[vdW-DF3-opt2] SnGe7 (space group I-42m) (remark: doubtful: the cell and its end members may not have kept one structure): energy of mixing from Sn and Ge in the I41/amd structure = 14.54 meV/atom
[DFT-LDA] Sn4PbGeSi2 (space group I-4): longitudinal speed of sound in a polycrystal = 4.147 km/s, transverse speed of sound in a polycrystal = 2.440 km/s, elastic Debye temperature = 264.4 K
[r2SCAN meta-GGA] Pb4STe3 (space group C2/m), +0.75% uniaxial strain along [010] (remark: without LO-TO splitting): top optical phonon = 154 cm-1
[HSE06 hybrid DFT] Li2MgBr2Cl2 (space group Cmmm): volume = 21.6 Å³/atom
[AM05] NaLiZnSe2 (space group P3m1): calculated smallest direct gap = 1.154 eV
[r2SCAN meta-GGA] SrCaAuSb (space group F-43m): lowest optical phonon at the zone centre (negative if imaginary) = 45.13 cm⁻¹
[SOGGA] YSc2InN4 (space group P4/mmm), (001) plane strained biaxially by +1%: calculated band gap = 0.29 eV
[DFT (PBEsol)] ordered CuIn0.5Al0.5S2 (space group I-4): volume = 19.3 Å³/atom
[r2SCAN meta-GGA] Ag2GeS2Te (space group Cmc21), shear strain of +3% between the [010] and [001] directions (remark: without LO-TO splitting): top optical phonon = 394 cm-1
[r2SCAN meta-GGA] HgSnSe (space group Cmme), under 6 GPa pressure: volume = 24.0 Å³/atom
[TM] MnCu2Al Heusler alloy (space group Fm-3m): net moment = 0.88 μB/atom; vs experimental value: saturation moment per atom 0.95 μB (moment per Mn)
[DFT (PBEsol)] LiH2N (space group Cm): calculated smallest direct gap = 2.952 eV
[HSE06 hybrid DFT] Ba2TiTaO6 (space group Fm-3m): density of states within about 0.2 eV of the Fermi level = 0.193 states/eV per atom
[optB88-vdW] HfV2Si6 (space group C222): density of states within about 0.2 eV of the Fermi level = 0.320 states/eV per atom
[MACE-MPA-0 (machine-learned potential)] BaIrCuZn (space group R3m): elastic constant C44 = 12.69 GPa, Poisson's ratio (Hill average) = 0.320, longitudinal speed of sound in a polycrystal = 3.444 km/s, transverse speed of sound in a polycrystal = 1.772 km/s, elastic Debye temperature = 206.9 K
[N12-SX] NaAgPbSnCl6 (space group R3): hole mass (harmonic mean over directions) = 1.341 m_e, energy of mixing from Na2PbSnCl6 and Ag2PbSnCl6 in the R3 structure = 5.897 meV/atom